At the DFT (LDA) level, Al2Ir3Mn (P-3m1, trigonal) (at p = 20 GPa) shows a volume of 12 Å³ per atom.
At the GFN1-xTB (tight binding) level, CdPb4Te5 (I4/mmm, tetragonal) (under biaxial strain of +1% in the (001) plane) shows a volume of 31 Å³ per atom.
At the DFT-r2SCAN level, NbMg2N3 (Cmce, orthorhombic) shows a volume of 13 Å³ per atom.
At the OFR2 level, HfAu2SSe2 (C2/m, monoclinic) shows a volume of 22 Å³ per atom.
According to rVV10, Cu3NiPt4 (P4/mmm, tetragonal) has a volume of 14 Å³ per atom.
At the MS-B86bl level, cubic RbCdF3 (Pm-3m) shows a volume of 19 Å³ per atom.
At the DFT-r2SCAN level, Ge3SeTe2 (Pmmn, orthorhombic) (ε_[100] = +2.4%, uniaxial) shows a volume of 26 Å³ per atom.
According to r2SCAN+D4, C7H9N (Fdd2, orthorhombic) has a volume of 9 Å³ per atom. Measurements on it find a volume of 9.48 Å³/atom (120 K, diffraction).
At the DFT-PBEsol level, Nb3SnPb2O9 (Cmmm, orthorhombic) shows a volume of 13 Å³ per atom.
According to DFT-r2SCAN, Rh4Y3CeP4 (C2, monoclinic) has a volume of 19 Å³ per atom.
At the DFT-PBEsol level, ZnCa (Pm-3m, cubic) shows a volume of 24 Å³ per atom.
According to PET-OMAD-S (machine-learned potential), AlAgGeS4 (C2, monoclinic) has a volume of 22 Å³ per atom.